Computed values

According to HSE, a neutral Cl-site vacancy (8-fold site) in orthorhombic Gd$_2$NCl$_3$ in Pbcn (24-atom cell) (remark: doubtful: the run may have ended in a false, metastable or unconverged electronic or spin state) has a calculated width of the largest electronic gap close to E$_F$ of 2.532 eV, a calculated electronic gap between occupied and empty levels of 0.000 eV and a M$_{tot}$ per cell of 56.5 μ_B.
According to HSE, a substitutional As impurity at the Te site in tetragonal Cd$_4$MnSe$_4$Te in I$\bar{4}$ (1 in 4) has a calculated width of the largest electronic gap close to E$_F$ of 1.141 eV, a M$_{tot}$ per cell of 19 μ_B and a maximum local spin moment of 4.453 μ_B.
According to r²SCAN+D3(BJ), monoclinic Mg$_2$Cd$_2$Se$_3$Te in Cm has a calculated width of the largest electronic gap close to E$_F$ of 1.591 eV and a calculated electronic gap between occupied and empty levels of 1.591 eV.
At the HSE level, Bi substituting for Te (next to 3 Au, 1 Sb and 2 Sn) in AuSnSbTe3 in P21/m (1 in 12) shows a calculated width of the largest electronic gap close to E$_F$ of 0.305 eV and a calculated electronic gap between occupied and empty levels of 0.000 eV.
According to CAM-B3LYP, neutral interstitial Hf in trigonal HfVBr$_6$ in P$\bar{3}$1m (24-atom cell) (remark: doubtful) has a calculated width of the largest electronic gap close to E$_F$ of 3.803 eV and a calculated electronic gap between occupied and empty levels of 3.803 eV.
When RbScSe2O6 (P63mc) is measured, the optical gap is 4.9 eV (298 K, UV-vis diffuse reflectance). At the optPBE-vdW level, hexagonal RbScSe$_2$O$_6$ in P6$_3$mc shows a calculated width of the largest electronic gap close to E$_F$ of 4.327 eV and a calculated electronic gap between occupied and empty levels of 4.327 eV.
As measured, ZnAl2Se4 (I-4) has a band gap of 3.5 eV (single crystal, 298 K). According to DD-PBE0, tetragonal zinc aluminum selenide in I$\bar{4}$2m has a calculated width of the largest electronic gap close to E$_F$ of 3.116 eV and a calculated electronic gap between occupied and empty levels of 3.116 eV.
According to GGA-PBEsol, orthorhombic CuBSSe in I2$_1$2$_1$2$_1$ has a calculated width of the largest electronic gap close to E$_F$ of 1.494 eV and a calculated electronic gap between occupied and empty levels of 1.494 eV.